| crystal | symmetry | system | functional | result | experiment |
|---|---|---|---|---|---|
| ilmenite-type LiNbO3 | R-3 | - | r²SCANh | electronic permittivity 3.99; lowest optical vibration at Γ 176 cm⁻¹; highest vibration at Γ, with the longitudinal shift 841 cm⁻¹ | LiNbO3 (R3c): electronic permittivity 4.5 (single crystal, at 1060 nm, square of refractive index at 1.06 um) |
| BaRb5CsSi8O20 | Cm | - | HSE | calculated least direct gap 5.86 eV; calculated band gap with spin-orbit coupling 5.77 eV | - |
| Nb2ON2F | Cmmm | - | r²SCAN | shear modulus 136 GPa; Young's modulus 347 GPa | - |
| ordered YSe0.75S0.25 | P4/mmm | - | r²SCAN+rVV10 | density 5.63 g/cm³; energy above competing phases 20 meV/atom; cohesive energy 5.66 eV/atom; states at Fermi level 0.47 per eV per atom | - |
| W4Sn9S23 | P3 | - | HSE06+D3 | calculated least direct gap 1.15 eV; density 5.48 g/cm³; energy above competing phases 49 meV/atom | - |
| Al4La3O7 | I4/mmm | - | r²SCAN | ratio of the second-greatest to the greatest of the three principal plasma energies 1; share of sunlight that a flat surface absorbs 55 %; transmittance of daylight through a film 200 nm thick 1 %; plasmonic quality −ε1/ε2 at 555 nm 0.00; reflectance at 555 nm 29 %; contrast of the reflectance between polarisations at 555 nm 8 points | - |
| Li2Ba3ZrP4O16 | P-1 | - | r²SCAN | net magnetic moment 0.00 μB per atom | - |
| Sc3B3N | R-3m | (0001)-oriented surface | GGA-PBEsol | surface energy 1.36 J/m² | - |
| Be2Ir2La | I4/mmm | - | r²SCAN | density 11.21 g/cm³; cohesive energy 5.70 eV/atom; states at Fermi level 0.339 per eV per atom | - |
| CsLuSeO3Br2 | P2_1/c | temperature: 300 | r²SCAN | lattice thermal conductivity in its best direction at 300 K by the Boltzmann equation in r2SCAN 0.64 W/(m K); mean lattice thermal conductivity with one isotope of each element at 300 K by the Boltzmann equation in r2SCAN 0.48 W/(m K); share of the heat-carrying phonons' scattering that is by four-phonon collisions at 300 K by the Boltzmann equation in r2SCAN 27.0 %; free path beyond which half of the heat is carried at 300 K by the Boltzmann equation in r2SCAN 1.2 nm; lattice thermal conductivity along a at 300 K by the Boltzmann equation in r2SCAN 0.64 W/(m K); lattice thermal conductivity along b at 300 K by the Boltzmann equation in r2SCAN 0.61 W/(m K) | - |
| TiAlLiO4 | P4_322 | - | r²SCANh | formation energy -3.13 eV per atom | - |
| ZrScP2 | P6_3/mmc | - | r²SCAN | density 4.43 g/cm³; energy above competing phases 35 meV/atom; cohesive energy 5.72 eV/atom; states at Fermi level 0.31 per eV per atom | - |
| TlKCs2F6 | Fm-3m | - | r²SCAN+rVV10 | volume 20.2 Å³ per atom | - |
| In8PbO8 | Fm-3m | (331)-oriented surface | GGA-PBEsol | surface energy 0.46 J/m² | - |
| BiTa2O6 | P4/mmm | - | GGA-PBEsol | formation energy -2.34 eV per atom | - |
| ordered Ga0.2Al0.8N | R3m | - | r²SCAN | net magnetic moment 0.00 μB per atom | - |
| PbPtSe | Pca21 | - | r²SCAN+rVV10 | density 12.20 g/cm³; energy above competing phases 11 meV/atom; cohesive energy 4.42 eV/atom; states at Fermi level 0.10 per eV per atom | - |
| NbZnMgLaN4 | P3_1 | - | r²SCAN | volume 14.2 Å³ per atom | - |
| Ag4AsSe4Cl | P2_1 | - | HSE | calculated least direct gap 1.40 eV; calculated band gap with spin-orbit coupling 1.36 eV | - |
| NiSmH4 | Cmcm | - | r²SCAN | shear modulus 56 GPa; Young's modulus 144 GPa | - |
| KMgPO4 | P63 | - | GGA-PBEsol | volume 14.9 Å³ per atom | - |
| La2CuThO6 | P4/mmm | temperature: 300 | Boltzmann equation in r²SCAN | mean width of the phonons, as a share of their frequency, in r2SCAN at 300 K 2.5 %; share of the lattice thermal conductivity that is tunnelling between modes at 300 K by the Boltzmann equation in r2SCAN 5.16 % | - |
| Cu2PmBS4 | I-42m | (211)-oriented surface | r²SCAN | surface energy 0.64 J/m² | - |
| K5Se3 | I4/m | - | r²SCAN+rVV10 | volume 30.7 Å³ per atom | - |
| ZrInSe3 | R-3 | - | r²SCAN, without spin-orbit coupling, at 300 K | density-of-states mass of the electrons 2.91 mₑ; density-of-states mass of the holes 2.62 mₑ | - |
| BiBa4NSe | I4mm | - | HSE | net magnetic moment 0.00 μB per atom | - |
| antifluorite dimagnesium stannide | Fm-3m | - | HSE | calculated band gap 0.20 eV | band gap 0.33 eV (0 K, indirect) |
| delafossite AgScO2 | R-3m | temperature: 300 | r²SCAN | lattice thermal conductivity along c at 300 K by the Boltzmann equation in r2SCAN 28.97 W/(m K); rise in the lattice thermal conductivity in r2SCAN at 300 K with one isotope of each element 0.6 % | - |
| SnPdMg | F-43m | - | r²SCAN | width of the clear window above the lowest plasmon 0.00 eV; width of the hyperbolic range of photon energy 0.00 eV; chroma C* 58; lightness L* 93; redness a* -14; yellowness b* 56 | - |
| Ba2TiO4 | P21/c | - | r²SCAN | formation energy -3.29 eV per atom | formation enthalpy -2243 kJ/mol |
| MnP-type NiSi | Pnma | - | r²SCAN | spin polarisation of the current, negative for the minority spin 0.00 %; lowest plasma frequency of any direction 5.06 eV; highest plasma frequency of any direction 5.71 eV; resistivity times mean free path 12.9 10⁻¹⁶ Ω m²; resistivity times mean free path, along the best axis 10.9 10⁻¹⁶ Ω m²; resistivity times mean free path, along the worst axis 15.2 10⁻¹⁶ Ω m² | - |
| Al2ScLuO6 | Pmc2_1 | - | MPB, on r²SCAN with the gap of HSE06 | shortest wavelength at which a waveguide's dispersion is anomalous 516 nm | - |